DFT results

orthorhombic In3Ga3PSb5 (space group #25), -1.2% biaxial strain in the (001) plane
functional: PET-MAD-S 1.6 (machine-learned potential)
volume: 24.6 Å³/atom

trigonal MoSn4C5 (space group #156)
functional: r2SCAN
volume: 15.5 Å³/atom

rhombohedral VCrO2 (space group #166)
functional: PBEsol
remark: not the ground state
volume: 10.1 Å³/atom

tetragonal Ca6SnSiO2 (space group #123), P4/mmm order with 33% unlike pairs
functional: HSE06
volume: 21.7 Å³/atom

C4H10 (space group P21/c), at 3 GPa
functional: rVV10
volume: 6.3 Å³/atom

monoclinic NiCu6 (space group #12), +0.75% uniaxial strain along [010]
functional: HSE06
volume: 11.7 Å³/atom

orthorhombic PtCo2PdNi4 (space group #47), -0.5% uniaxial strain along [100]
functional: EAM (force field)
volume: 11.8 Å³/atom

orthorhombic CaRhInSn (space group #36), at 2 GPa
functional: PBEsol
volume: 21.1 Å³/atom

Au2B (space group Pnnm), at 4 GPa
functional: PBEsol
volume: 14.7 Å³/atom

orthorhombic LaAuSe2 (space group #58)
functional: r2SCAN
volume: 28.7 Å³/atom

TlNO2 (space group P3121), +1.2% biaxial strain in the (0001) plane
functional: MACE-MPA-0 (machine-learned potential)
volume: 18.2 Å³/atom

V3C2 (space group Cmcm)
functional: PBEsol
volume: 9.5 Å³/atom

rhombohedral La2Rh3Zn (space group #166)
functional: HSE06
volume: 18.9 Å³/atom

rhombohedral MoO2 (space group #160)
functional: vdW-DF-cx
volume: 11.2 Å³/atom
expt.: MoO2 (P21/c): volume = 10.96 Å³/atom (diffraction)

tetragonal Sr3RuFe2O9 (space group #123)
functional: r2SCAN
volume: 11.7 Å³/atom

tetragonal TiFe3Al2 (space group #123), -2.4% biaxial strain in the (001) plane
functional: PBEsol
volume: 11.5 Å³/atom

tetragonal TaVIr2 (space group #123), P4/mmm order with 0% unlike pairs
functional: r2SCAN
volume: 14.8 Å³/atom

TiMo2Se2Te4 (space group P3m1)
functional: r²SCAN+rVV10
volume: 25.2 Å³/atom

rhombohedral Zr3CrSe6 (space group #148)
functional: PBEsol
volume: 21.1 Å³/atom

tetragonal In3PAs2 (space group #119)
functional: GFN1-xTB (tight binding)
volume: 27.5 Å³/atom

L10 CoPt (space group P4/mmm), spins parallel
functional: PBEsol
volume: 12.9 Å³/atom
expt.: CoPt (P4/mmm): volume = 13.34 Å³/atom (diffraction)

orthorhombic Mg2Pt4B (space group #65), at 12 GPa
functional: PET-OMAD-S (machine-learned potential)
volume: 13.8 Å³/atom

orthorhombic BaMg5Au2 (space group #71)
functional: r2SCAN
volume: 24.6 Å³/atom

tetragonal Pt4AgZn3 (space group #139)
functional: r2SCAN
volume: 14.7 Å³/atom

monoclinic AgGaSe2O8 (space group #12)
functional: HSE06
volume: 14.2 Å³/atom

rhombohedral In6GaAs6Sb (space group #160)
functional: r2SCAN
volume: 28.6 Å³/atom

tetragonal Au5AgSb (space group #123)
functional: PET-OMat-S (machine-learned potential)
volume: 20.2 Å³/atom

tetragonal LaAuIn5 (space group #123)
functional: SevenNet-0 (machine-learned potential)
volume: 26.1 Å³/atom

orthorhombic Na2Ni3O4 (space group #71)
functional: LDA
volume: 9.8 Å³/atom

WCo7 (space group Fm-3m)
functional: HSE06
remark: doubtful
volume: 12.3 Å³/atom

orthorhombic MoCr5AlGa (space group #25), +1.2% biaxial strain in the (001) plane
functional: PBEsol
volume: 12.5 Å³/atom

cubic TaCo (space group #221), -1% biaxial strain in the (001) plane
functional: HSE06
remark: not the ground state; doubtful
volume: 14.5 Å³/atom